1. Pd8Ni3Pt [P1, no. 1], +0.8% uniaxial strain along [100]: DFT (PBEsol) electronic DOS in a window of about ±0.4 eV centered on the Fermi energy 1.594 states/eV per atom, degree of spin polarisation around EF -42.09 %, maximum local spin moment 0.936 μB, strain energy per atom 0.303 meV atom⁻¹, uniaxial stress σ (positive in tension) 0.931 GPa
2. Ti3Cu2In3 [P-62m, no. 189], +1.6% biaxial strain in the (0001) plane: HSE06 hybrid DFT magnetization M 0.1 Bohr magnetons per atom
3. Ti3HfO [Pm-3m, no. 221]: r2SCAN meta-GGA Poisson's ratio νH in the Hill approximation 0.272, polycrystalline longitudinal elastic wave velocity vl 5.884 km s⁻¹, transverse elastic wave velocity in the polycrystal 3.294 km s⁻¹, θD from elastic constants 442.1 K
4. LaRu3B2 [P6/mmm]: r2SCAN meta-GGA cell volume per atom 14 Å^3/atom; vs measured: volume = 13.63 Å³/atom (diffraction)
5. V6AlGa [P-4m2, no. 115], -1.5% biaxial strain in the (001) plane: DFT (PBEsol) electronic DOS in a window of about ±0.4 eV centered on the Fermi energy 1.425 states/eV per atom, maximum local spin moment 0.000 μB, strain energy per atom -0.610 meV atom⁻¹, average in-plane normal stress (+ tensile, − compressive) -0.005 GPa
6. TiAu4 [I4/m, no. 87], +0.5% uniaxial strain along [100]: HSE06 hybrid DFT cell volume per atom 17 Å^3/atom
7. HfSe2 [Pa-3]: optPBE-vdW bulk modulus B0 86 GPa
8. C12H12Cl4AgN2 [P-1, no. 2], on the lattice of C12H12Cl4CuN2: r2SCAN+D3(BJ) avg. NN distance rNN 1.305 angstrom, mean Ag-site bond distance (CN = 4) 2.449 angstrom
9. SrCu2BiF8 [P-1, no. 2], on the lattice of SrAg2BiF8: PBEsol+DMFT largest long-lived d-shell local moment in the paramagnetic state 0.948 μB, maximum equal-time d-shell moment 0.988 μB
10. Pb5SnSe6 [P-3m1, no. 164]: B3LYP calculated band gap 1.1 eV
11. Mn6C2O [P42/mnm, no. 136]: r2SCAN meta-GGA density 6.184 g/cm^3, avg. NN distance rNN 1.972 angstrom, cell parameter a 4.756 angstrom, c 8.777 angstrom, mean Mn-site bond distance (CN = 3) 2.001 angstrom
12. Mo3Ga4 [Immm, no. 71]: r2SCAN meta-GGA (remark: doubtful: it includes the strain energy of another functional's geometry) formation energy from the elements 0.1 eV atom⁻¹